crystal & space group & case & theory & remark & result & experimental value \\
\hline
Ru$_{3}$Sr$_{2}$BaO$_{9}$ & No. 123 & (100) plane strained biaxially by +1%, remaining dimensions unchanged & PBEsol & - & DOS spin polarization near E$_{F}$ 0.17 %; avg. in-plane stress (+ = tension) 4.243 GPa & - \\
RuTiSr$_{2}$O$_{6}$ & No. 87 & - & PBE & - & DOS spin polarization near E$_{F}$ -79.70 %; maximum site-projected spin moment 1.369 μB & - \\
HgMn$_{3}$STe$_{3}$ & No. 156 & - & LDA & - & DOS spin polarization near E$_{F}$ -39.55 %; maximum site-projected spin moment 4.231 μB & - \\
BaYAgCuO5 & P4mm & -0.5% biaxial strain in the (001) plane & PBE & - & DOS spin polarization near E$_{F}$ -9.60 %; maximum site-projected spin moment 0.158 μB; strain energy per atom 0.673 meV atom⁻¹; avg. in-plane stress (+ = tension) -1.285 GPa & - \\
Fe$_{3}$Li$_{2}$TeO$_{8}$ & No. 186 & - & PBE & - & DOS spin polarization near E$_{F}$ -34.91 %; maximum site-projected spin moment 3.745 μB & - \\
CoZnO2 & Cm & -3% biaxial strain in the (001) plane & PBEsol & - & DOS spin polarization near E$_{F}$ -87.66 %; maximum site-projected spin moment 2.492 μB; strain energy per atom 7.831 meV atom⁻¹; avg. in-plane stress (+ = tension) -3.775 GPa & - \\
TiPbLiH$_{6}$ & No. 216 & - & PBE & doubtful & DOS spin polarization near E$_{F}$ 57.53 % & - \\
Fe3CoNi & Fmm2 & -3.6% biaxial strain in the (100) plane, other dimensions held & PBEsol & - & DOS spin polarization near E$_{F}$ -23.57 %; maximum site-projected spin moment 2.360 μB; avg. in-plane stress (+ = tension) -17.96 GPa & - \\
PtFe$_{3}$B$_{4}$ & No. 6 & - & BLYP & - & DOS spin polarization near E$_{F}$ -59.72 %; maximum site-projected spin moment 1.373 μB & - \\
Bi2RuFeO6 & R3 & -2% biaxial strain in the (0001) plane & r²SCAN & - & DOS spin polarization near E$_{F}$ 12.27 %; maximum site-projected spin moment 3.915 μB & - \\
MgFeO3 & R-3 & +1% biaxial strain in the (0001) plane & PBE & - & DOS spin polarization near E$_{F}$ -100 %; maximum site-projected spin moment 1.617 μB; strain energy per atom 2.134 meV atom⁻¹; avg. in-plane stress (+ = tension) 3.409 GPa & - \\
PtCeSi$_{2}$ & No. 63 & biaxial ε$_{∥}$ = +1%, (100) plane & PBE & - & DOS spin polarization near E$_{F}$ 57.98 %; maximum site-projected spin moment 0.381 μB; strain energy per atom 2.578 meV atom⁻¹; avg. in-plane stress (+ = tension) 2.165 GPa & PtCeSi2 (Cmcm): ordered moment = 0.45 μB (for Ce, averaged over a spin-density wave, at 0.3 K, by neutron diffraction, on a polycrystal) \\